Calculated properties

- tetragonal Pt$_{9}$Sn$_{2}$Bi [P4/mmm, tetragonal], neutral platinum vacancy defect (site 3 of 4), 24-atom cell, from the pure elements: PET-OMat-S (machine-learned potential) energy of formation 0.7 eV
- In2Al5As7 [Cm], neutral In-on-As antisite (site 7 of 7), 42-atom cell: r2SCAN meta-GGA net spin magnetization integrated over the cell 2 μB, largest on-site spin moment 0.243 μB
- L12 Pt$_{3}$In [Pm-3m, cubic], indium-site vanadium, 1 in 8: SOGGA11 substitution energy E$_{sub}$ -1.1 eV
- tetragonal CaMnRuSi$_{2}$(100) slab [I-4m2, tetragonal], 7.9 Å film: BEEF-vdW (remark: doubtful: it includes the strain energy of another functional's geometry) surface energy 1.7 J/m^2
- HfCoSi [Pnma], Au substituting for Co, 1 in 8: HSE06 hybrid DFT mean density of states in a window of roughly ±0.4 eV centred on E$_{F}$ 0.440 states/eV per atom
- orthorhombic BaMgS$_{2}$(100) slab [Pnma, orthorhombic], 14.3 Å film: r2SCAN+SOC ionisation energy 5.1 eV
- rhombohedral Sc$_{4}$Ru$_{2}$GaSn [R-3m, rhombohedral], tin-site lead, 1 in 4: DFT (PBEsol) substitution energy E$_{sub}$ 0.8 eV
- rhombohedral Sc$_{4}$CoZnGa$_{2}$ [R-3m, rhombohedral], neutral cobalt-on-zinc antisite, 32-atom cell: vdW-DF-cx mean density of states in a window of roughly ±0.4 eV centred on E$_{F}$ 0.603 states/eV per atom, spin polarisation in the vicinity of the Fermi level 1.20 %, net spin magnetization integrated over the cell 2.78 μB, largest on-site spin moment 1.008 μB
- Sr3In4Ge2 [C2/m], (010) surface, 6.9 Å film: r2SCAN meta-GGA electron work function 3.4 eV
- tetragonal MgScNi [P4/mmm, tetragonal]: r2SCAN meta-GGA mean density of states in a window of roughly ±0.2 eV centred on E$_{F}$ 0.646 states/eV per atom
- tetragonal Sc$_{2}$V$_{2}$GeSi [P4mm, tetragonal], neutral scandium vacancy defect (9-fold site), 24-atom cell: r2SCAN meta-GGA mean density of states in a window of roughly ±0.4 eV centred on E$_{F}$ 0.669 states/eV per atom, spin polarisation in the vicinity of the Fermi level 8.58 %, largest on-site spin moment 0.132 μB
- trigonal Mg$_{2}$PbS$_{3}$(11-20) slab [P-3m1, trigonal], 5.7 Å film: HLE17 ionisation energy 5.5 eV
- cubic MgScIrNi(110) slab [F-43m, cubic], 8.8 Å film: r2SCAN meta-GGA electron work function 4.0 eV
- rhombohedral Y$_{2}$Ir$_{3}$Ga [R-3m, rhombohedral], neutral iridium-on-yttrium antisite, 48-atom cell, from the pure elements: r2SCAN+SOC energy of formation 2.8 eV
- Sr6AgPt [R-3]: r2SCAN meta-GGA cell volume per atom 45 Å3/atom
- kotulskite (PdTe) [P63/mmc]: HSE06 hybrid DFT cell volume per atom 21 Å3/atom [measured: volume 21.17 Å³/atom (diffraction)]